DFT results

Calculations on Zn6SeTe3S2 [C2] with r2SCAN meta-GGA yield a mean density of states in a window of roughly ±0.4 eV centred on EF of 0.205 states/eV per atom.
Calculations on MgCd2ZnSe4 [Cm] with MACE-MPA-0 (machine-learned potential) yield an E_form of -0.8 eV per atom.
Calculations on ZnCd5Se2Te4 [#156] with PET-OMat-S (machine-learned potential) yield a lowest zone-centre optic mode frequency (negative when imaginary) of 19.91 1/cm, an orientation-averaged phonon thermal conductivity at room temperature of 3.055 W/(m K), a lattice thermal conductivity perpendicular to the c axis at room temperature of 3.125 W/(m K), a lattice thermal conductivity in the c direction at room temperature of 2.913 W/(m K) and a mean phonon thermal conductivity κph at room temperature, excluding phonon-isotope scattering of 3.099 W/(m K).
With r2SCAN meta-GGA, we obtain for AlSiP [#156] an E_form of -0.4 eV per atom.
Calculations on Au2CdI4 [#111] with DFT-LDA yield a computed electronic band gap of 0.8 eV.
With r2SCAN meta-GGA, we obtain for Ga2Al4Sb3As3 [#25] a volume of 26 Å^3/atom.
With r2SCAN meta-GGA, we obtain for Hf2Nb2Ga [#139] a volume of 19 Å^3/atom.
With PET-MAD-S 1.6 (machine-learned potential), we obtain for Zn2CdSe2Te [#36] a Hill-averaged shear modulus GH of 21.31 GPa, a Young's modulus (Voigt–Reuss–Hill average) of 56.09 GPa, a νH of 0.316, a longitudinal sound velocity vl (polycrystalline) of 3.781 km s⁻¹, an aggregate shear-wave velocity VS of 1.962 km s⁻¹ and a ΘD (elastic) of 219.5 K.
With BEEF-vdW, we obtain for PbSeS [#46] a volume of 27 Å^3/atom.
With DFT (PBEsol), we obtain for Sb2GeS [I-42d] a volume of 28 Å^3/atom.
With mBJ, we obtain for AlBAs2 [#115] a computed electronic band gap of 1.2 eV.
With HSE06 hybrid DFT, we obtain for B3P2Sb [P3m1] (+1.5% biaxial strain in the (0001) plane, other dimensions held) a computed electronic band gap of 1.0 eV.
Calculations on CdHg6Te7 [#160] with HSE06 hybrid DFT yield a volume of 35 Å^3/atom.
Calculations on YCuSnSeS2 [#9] with optB88-vdW (remark: doubtful: it includes the strain energy of another functional's geometry) yield a ΔH_mix relative to YCuSnS3 (Ama2) and YCuSnSe3 (Ama2) of -2.405 meV per atom.
With LDA+SOC, we obtain for β-MoGe2 a mean density of states in a window of roughly ±0.2 eV centred on EF of 0.248 states/eV per atom and a Fermi velocity averaged over the Fermi surface of 3.845 10⁵ m/s.
With DFT (PBEsol), we obtain for Ba2Al [#139] a ΘD (elastic) of 160.6 K.
Calculations on ZrHfS3Te [#156] (biaxially strained by -0.5% in the (0001) plane) with r2SCAN+rVV10 yield a mean density of states in a window of roughly ±0.2 eV centred on EF of 0.230 states/eV per atom, a strain energy of 0.653 meV per atom and an average in-plane stress (tensile positive) of -0.663 GPa.
Calculations on TiNbC2 [#187] with DFT-LDA yield a volume of 12 Å^3/atom.
With MACE-MPA-0 (machine-learned potential), we obtain for HfGe2 [Cmcm] (-2% uniaxial strain along [001]) a volume of 18 Å^3/atom. In the lab, unstrained HfGe2 (Cmcm) shows a volume of 18.03 Å³/atom (diffraction).
With DFT (PBEsol), we obtain for FeSi-type RuSi [P213] (+3% uniaxial strain along [001]) (remark: without LO-TO splitting) an ω_max(Γ) of 446 1/cm.
With r2SCAN meta-GGA, we obtain for In6P3As2Sb [#25] an E_form of -0.3 eV per atom.
With r2SCAN meta-GGA, we obtain for Ruddlesden–Popper Sr3Ti2O7 [I4/mmm] (-1.6% biaxial strain in the (001) plane) an εs of 58. Experimentally, unstrained Sr3Ti2O7 (I4/mmm) has a static permittivity of 57.9 (ceramic, at 2.5 GHz).
With DFT (PBEsol), we obtain for NbV5N3 [Cm] a longitudinal sound velocity vl (polycrystalline) of 8.459 km s⁻¹, an aggregate shear-wave velocity VS of 4.696 km s⁻¹ and a ΘD (elastic) of 706.8 K.
With PET-OMat-S (machine-learned potential), we obtain for SrAuZn2Ge [#107] (remark: without LO-TO splitting) an ω_max(Γ) of 176 1/cm.
With r2SCAN meta-GGA, we obtain for ZrZnGa2 [#123] a phonon-limited basal-plane resistivity at room temperature of 7.877 μΩ-cm, a phonon-limited electrical resistivity ρc at room temperature of 7.215 μΩ-cm, an EPC constant λ of 0.231 and an electron mean free path at room temperature of 19.05 nm.
Calculations on TaMoS3Te [#156] with DFT-LDA yield a volume of 19 Å^3/atom.
With mTASK, we obtain for SrCaMo2O8 [#82] an electron band mass of 3.42 mₑ.
Calculations on BaMg2O3 [#71] (biaxially strained by -1.5% in the (010) plane) with HSEsol yield a computed electronic band gap of 4.6 eV.
With DFT-LDA, we obtain for CsYRuH6 [#216] a volume of 12 Å^3/atom.
With DFT (PBEsol), we obtain for MnO [P63mc] (on the lattice of CdO) a net magnetization of 2.5 μ_B/atom.
With DFT (PBEsol), we obtain for V4MoC4 [I4/m] (remark: without LO-TO splitting) an ω_max(Γ) of 741 1/cm.
With HSE06 hybrid DFT, we obtain for Ag3As11 [#8] a computed electronic band gap of 0.8 eV.